DFT-PBEsol predicts that As1 O6 Pb1 Sb1 (#149) (biaxially strained by -2.4% in the (0001) plane) has a volume of 13.5 Å³ per atom.
PET-OMat-S (machine-learned potential) gives Hf1 Nb1 Si4 (#38) a volume of 15.7 Å³ per atom.
PET-OMat-S+D3(BJ) (machine-learned potential) gives S3 Se1 Sn1 Zr1 (#156) a volume of 23.0 Å³ per atom.
vdW-DF-C09 gives Mo3ReS8 (Pmm2) a volume of 17.2 Å³ per atom.
optB86b-vdW predicts that Ag1 Cu3 Ti2 (#156) has a volume of 14.3 Å³ per atom.
PBE+D3(BJ) predicts that Mo1 Se2 Sn1 Te2 (#187) has a volume of 23.9 Å³ per atom.
AM05 predicts that ordered Cd$_{0.5}$Zn$_{0.5}$Se (#160) has a volume of 25.9 Å³ per atom.
PBE+D3 gives t-tellurium a volume of 34.0 Å³ per atom. Measurements on it find a volume of 33.77 Å³/atom (diffraction).
MACE-MPA-0 (machine-learned potential) predicts that As2 In3 Sb1 (#44) (uniaxial strain ∥ [100]: -1%) has a volume of 31.7 Å³ per atom.
DFT (LDA) gives copper chromium disulfide (#160) (biaxially strained by +3% in the (0001) plane) a volume of 15.9 Å³ per atom. When unstrained CuCrS2 (R3m) is measured, the volume is 16.35 Å³/atom (300 K, diffraction).
rev-vdW-DF2 gives C2 Hf1 Si1 (#160) (biaxially strained by -2% in the (0001) plane) a volume of 12.8 Å³ per atom.
PBE+D3(BJ) predicts that β-Sn (I41/amd) has a volume of 27.0 Å³ per atom. In the lab, Sn (I41/amd) shows a volume of 27.05 Å³/atom (diffraction).